| crystal | symmetry | case | method | remark | volume [Å³/atom] | measured |
|---|---|---|---|---|---|---|
| BaPbSn<sub>2</sub>O<sub>6</sub> | P4/mmm | - | WC | - | 14.1 | - |
| CoAgCuAl | I-4m2 | -1% biaxial strain in the (001) plane | EAM (force field) | - | 14.4 | - |
| ordered WS<sub>0.5</sub>Se<sub>1.5</sub> | P3m1 | - | PET-OMat-S+D3(BJ) (machine-learned potential) | - | 19.4 | - |
| ordered Ba<sub>0.5</sub>Sr<sub>0.5</sub>HfO<sub>3</sub> | P4/mmm | - | AM05 | - | 14.1 | - |
| ordered InP<sub>0.6</sub>As<sub>0.4</sub> | Cm | -1% axial strain in the [001] direction | PBE | - | 27.5 | - |
| wurtzite ZnSe | - | - | TPSS | - | 23.3 | volume 22.39 Å³/atom (diffraction) |
| IrAl<sub>2</sub> | P4/mmm | - | PBE | - | 17.3 | - |
| ordered Ge<sub>0.5</sub>Si<sub>2.5</sub>N<sub>4</sub> | R-3m | - | GFN1-xTB (tight binding) | - | 9.2 | - |
| FeNi<sub>3</sub>B<sub>4</sub> | Cm | - | MACE-MPA-0 (machine-learned potential) | - | 7.9 | - |
| NiAs-type PtSn | P6<sub>3</sub>/mmc | - | PBEsol | - | 20.0 | volume 19.91 Å³/atom (diffraction) |
| HfTiN | Cmmm | - | PBE | - | 13.9 | - |
| B2 CuSc | Pm-3m | - | MACE-MPA-0 (machine-learned potential) | - | 17.3 | volume 17.26 Å³/atom (diffraction) |
| Pd<sub>2</sub>AuIn | Fm-3m | - | LAK | - | 18.2 | - |
| layered perovskite LiLaNb<sub>2</sub>O<sub>7</sub> | I-4m2 | - | r2SCAN | - | 13.4 | - |
| SbAl<sub>5</sub>PAs<sub>5</sub> | Cm | - | PBEsol | - | 23.4 | - |
| hcp Cu | - | - | LDA | - | 11.1 | Cu (Fm-3m): volume 11.83 Å³/atom (diffraction) |
| ordered Ge<sub>0.5</sub>Si<sub>0.5</sub>O<sub>2</sub> | Fmmm | pressure: 12 GPa | rigid-ion Morse (force field) | - | 17.8 | - |
| CoNi<sub>2</sub>Cu | P2/m | -2.4% axial strain in the [010] direction | EAM (force field) | - | 11.1 | - |
| ordered KTa<sub>0.5</sub>Nb<sub>0.5</sub>O<sub>3</sub> | R3m | - | PBE | - | 13.2 | - |
| LiCaP | P-62m | -1% equibiaxial strain in (0001) | PET-OMAD-S+D3(BJ) (machine-learned potential) | - | 17.5 | - |
| CoAl<sub>2</sub>O<sub>4</sub> spinel | - | - | PBE+U | - | 9.8 | - |
| HfMo<sub>5</sub>CN<sub>5</sub> | P3m1 | -1.5% equibiaxial strain in (0001) | PBE | - | 10.2 | - |
| HfVTi<sub>2</sub>O<sub>8</sub> | Cmmm | -1.6% axial strain in the [100] direction | PBEsol | - | 10.6 | - |
| Sr<sub>3</sub>AlN<sub>3</sub> | P6<sub>3</sub>/m | - | PBEsol | - | 18.8 | - |
| BiRu<sub>2</sub>AsO<sub>6</sub> | R3 | +1% equibiaxial strain in (0001) | MACE-MPA-0 (machine-learned potential) | doubtful: it relaxed to a cell whose proportions differ from the given one's by over 8% | 12.9 | - |
| ordered InP<sub>0.5</sub>As<sub>0.5</sub> | P3m1 | - | PBEsol | - | 26.8 | - |
| α-NaH2N | Fddd | - | PET-OMAD-S (machine-learned potential) | - | 11.4 | volume 11.79 Å³/atom (diffraction) |
| Ba<sub>2</sub>TiSnO<sub>6</sub> | P4/mmm | -0.5% equibiaxial strain in (001) | CHGNet 0.3.0+D3(BJ) (machine-learned potential) | - | 13.6 | - |
| Ti2N2S | Cmc21 | at 2 GPa | LDA | - | 16.0 | - |
| SrHfN2 | P4/nmm | at 20 GPa | PBEsol | - | 14.4 | - |
| HfTi3O8 | Immm | +0.75% biaxial strain in the (001) plane | PET-OMat-S (machine-learned potential) | - | 11.3 | - |
| ordered Ge<sub>0.25</sub>Si<sub>0.75</sub> | P3m1 | -1.2% equibiaxial strain in (0001) | PBE | - | 20.7 | - |